DFT results

[PET-MAD-S 1.6 (machine-learned potential)] ordered In₀.₅Ga₀.₅Sb [P3m1, No. 156]: G_VRH = 24.47 GPa, isotropic Young's modulus in the Voigt–Reuss–Hill (VRH) scheme = 62.02 GPa, elastic modulus C11 = 79.36 GPa, elastic modulus C12 = 30.14 GPa, elastic modulus C13 = 21.40 GPa, elastic modulus C33 = 95.58 GPa
[PBE] GeSiN₂O [Cm, No. 8], under uniaxial strain of -1.5% in the [010] direction: effective mass of electrons = 0.45 m₀
[PBEsol] Li₃NbO₈ [I4̄2m, No. 121]: mean atomic volume = 10.5 Å³ per atom
[LDA] ordered Ti₀.₅Zr₀.₅N [P6̄m2, No. 187], (101̄0) in-plane biaxial strain of +2%: unit-cell edge length c = 5.331 Å, theoretical density = 6.502 g/cc, average distance from each atom to its closest neighbor = 2.156 Å, shortest Ti nearest-neighbour distance = 2.132 Å, d_max from Ti to its first coordination shell = 2.177 Å, ε⊥ (normal to the (101̄0) plane) = -1.107 %
[PBE+D3] Al₅NP₄ [Imm2, No. 44], uniaxial ε_[010] = +1.6%, ε⊥ = 0: calculated min. direct gap = 0.527 eV
[PBEsol] Mn [Fm3̄m, No. 225]: mean atomic volume = 10.4 Å³ per atom; vs measured: Mn (I-43m): volume 12.21 Å³/atom (298 K, diffraction)
[PBE] ordered Hg₀.₅Zn₀.₅Te [R3m, No. 160], (0001) in-plane biaxial strain of -1.2% (remark: doubtful: so small a gap may close between the k-points): calculated bandgap energy = 0.03 eV
[GW (G₀W₀@PBEsol)] AlB₃P₄ [P4̄3m, No. 215], under uniaxial strain of +1.5% in the [111] direction: calculated min. direct gap = 1.423 eV
[PBEsol] PbGe3 [P-4m2]: mean atomic volume = 27.0 Å³ per atom
[GW (G₀W₀@PBE)] tetragonal PbTiO₃: calculated bandgap energy = 3.48 eV
[PBE+D3(BJ)] InS [C2/m, No. 12]: theoretical density = 5.333 g/cc, average distance from each atom to its closest neighbor = 2.549 Å, unit-cell parameter a = 11.65 Å, cell length b = 3.962 Å, unit-cell edge length c = 4.245 Å, β angle of the conventional unit cell = 111.0 deg; vs measured: InS (Pnnm): density 5.18 g/cm³
[PBEsol] Ca₃SnNb₂O₉ [P3̄m1, No. 164]: theoretical density = 4.406 g/cc, average distance from each atom to its closest neighbor = 2.071 Å, unit-cell parameter a = 5.591 Å, unit-cell edge length c = 7.920 Å, average Ca-site bond length (first coordination sphere) = 2.714 Å
[rigid-ion Morse (force field)] cubic BaTiO3 [Pm-3m], +1% uniaxial strain along [110]: lowest q = 0 optical phonon frequency ν_opt (minus sign if imaginary) = 187.5 1/cm
[PBE+D3(BJ)] AlB₇N₈ [Cmm2, No. 35]: calculated bandgap energy = 3.99 eV
[MS2] ordered Ba₀.₅Ca₀.₅HfO₃ [P4/mmm, No. 123]: effective mass of electrons = 0.47 m₀
[r²SCAN] HfVSe₄ [P3̄m1, No. 164], (0001) in-plane biaxial strain of +2%: total magnetic moment per atom = 0.19 μB/atom
[PBEsol] Zn3CTe [P3m1]: mean density of states in a window of roughly ±0.2 eV centred on EF = 0.188 states/eV per atom
[PBE+U] Mn₃SnP₄O₁₆ [Pm, No. 6]: formation energy from the elements = -2.46 eV per atom
[PBE] C, freestanding sheet, ε_biax = +1.2% in plane: E_strain = 8.876 meV atom⁻¹, mean in-plane 2D stress (positive = tensile) = 4.682 N/m
[MACE-MPA-0 (machine-learned potential)] B2 CaCd [Pm-3m]: formation energy from the elements = -0.37 eV per atom
[PBE] Mn₅Si₃ [P6₃/mcm, No. 193], (0001) in-plane biaxial strain of -1.5%: mean atomic volume = 11.1 Å³ per atom; vs measured: unstrained Mn5Si3 (P63/mcm): volume 12.44 Å³/atom (diffraction)
[PBE] Sn₂FeNbO₆ [P4/mmm, No. 123] (remark: not the ground state): theoretical density = 6.294 g/cc, average distance from each atom to its closest neighbor = 2.116 Å, unit-cell parameter a = 3.970 Å, unit-cell edge length c = 8.073 Å, ⟨dNN⟩ (Fe site, 6-fold coordination) = 2.003 Å
[r²SCAN] CrMoN₂ [P3̄m1, No. 164], P3̄m1-ordered, unlike-pair fraction 12%: mean density of states in a window of roughly ±0.4 eV centred on EF = 0.567 states/eV per atom
[PBEsol] CoCu [Pm3̄m, No. 221]: total magnetic moment per atom = 0.73 μB/atom
[PET-OMAD-S (machine-learned potential)] ordered Sn₀.₂₅Si₀.₂₅Ge₀.₅ [Fmm2, No. 42]: mean atomic volume = 26.2 Å³ per atom
[PBEsol] ordered Ba₀.₅Sr₀.₅CrO₃ [Fm3̄m, No. 225], (001) in-plane biaxial strain of +3%: mean atomic volume = 11.7 Å³ per atom
[PET-OMat-S (machine-learned potential)] MnCoAlSi [F4̄3m, No. 216], under uniaxial strain of -0.75% in the [111] direction: E_strain = 0.549 meV atom⁻¹, uniaxial stress σ (positive in tension) = -2.136 GPa
[LDA] NiFe [P4/mmm, No. 123]: mean density of states in a window of roughly ±0.2 eV centred on EF = 1.255 states/eV per atom, spin polarisation of the electronic states near the Fermi level = -26.62 %, largest atomic spin magnetic moment = 2.204 μB; vs measured: Fe0.5Ni0.5 (alloy, Fm-3m): ordered moment 2.54 μB (single crystal, for Fe, 300 K, disordered, neutron scattering)
[PBE] TiNbO₄ [I4̄m2, No. 119], uniaxial ε_[100] = +1.5%, ε⊥ = 0: mean density of states in a window of roughly ±0.2 eV centred on EF = 0.583 states/eV per atom, spin polarisation of the electronic states near the Fermi level = 72.18 %, largest atomic spin magnetic moment = 0.362 μB, E_strain = 2.127 meV atom⁻¹, uniaxial stress σ (positive in tension) = 3.777 GPa
[vdW-DF-cx] 1T-NbTe₂ [P3̄m1, No. 164] (remark: doubtful: it includes the strain energy of another functional's geometry): formation energy from the elements = -0.40 eV per atom
[PBE0] InGaN2 [P3m1]: calculated bandgap energy = 2.11 eV; vs measured: In0.5Ga0.5N (alloy, wurtzite, P63mc): band gap 1.75 eV (film, 295 K, optical absorption)
[MACE-MPA-0+D3(BJ) (machine-learned potential)] CuSbPI [P3m1, No. 156]: formation energy from the elements = -0.08 eV per atom